DFT results

[r²SCAN] CuReO4 (I-4): volume = 22.9 Å³/atom
[HSE] CuCoF₆ (P312): volume = 11.0 Å³/atom
[r2SCAN+U] Cr₄B₆O₁₅ (R3): volume = 10.6 Å³/atom
[PBE+U] CsCr₂F₆ (C2): volume = 19.6 Å³/atom
[r2SCAN+U] LiSr₂NiO₆ (R-3m): volume = 11.4 Å³/atom
[r2SCAN+D4] HfP2O6F2 (P-3m1): volume = 13.6 Å³/atom
[r²SCAN] hexagonal close-packed Re: volume = 14.7 Å³/atom; vs experiment: volume 14.71 Å³/atom (diffraction)
[r²SCAN] Cs3LiSi5 (Imm2), no spin: volume = 36.1 Å³/atom
[r2SCAN+rVV10] AlCrO₄H₂ (P-3m1): volume = 8.0 Å³/atom
[r2SCAN+rVV10] Gd₂S₃ (Pnma): volume = 22.0 Å³/atom; vs experiment: volume 22.06 Å³/atom (293 K, diffraction)
[GGA-PBE] YbMgSc₄O₈ (F-43m): volume = 12.9 Å³/atom
[r2SCANh] Cs₃TaS₄ (Pnma): volume = 36.7 Å³/atom; vs experiment: volume 35.46 Å³/atom (153 K, diffraction)